formula	space group	system	method	remark	maximum zone-center phonon frequency (no LO-TO splitting) [cm-1]	observed
LiNbO3 (LN)	P4mm, no. 99	-	r2SCAN	without LO-TO splitting	776	LiNbO3 (R-3): highest zone-centre phonon = 738 cm⁻¹ (powder, Raman scattering)
Ag2AsBiO6	C2, no. 5	+1.2% uniaxial strain along [100]	PBEsol	without LO-TO splitting	607	-
CaMg2Sb2	P-3m1	at 2 GPa	PET-OMAD-S (machine-learned potential)	without LO-TO splitting	253	-
C3TiVW	P-6, no. 174	-	r2SCAN	without LO-TO splitting	671	-
Cd3CuPt4	I4/mmm, no. 139	-	PET-OMAD-S (machine-learned potential)	without LO-TO splitting	198	-
NbW2S4	C2/m	-	PET-OMat-S (machine-learned potential)	without LO-TO splitting	394	-
AgInS5Zn3	P1, no. 1	at 4 GPa	PBEsol	without LO-TO splitting	368	-
PdSb3Zr2	P-4m2, no. 115	-	HISS	without LO-TO splitting	201	-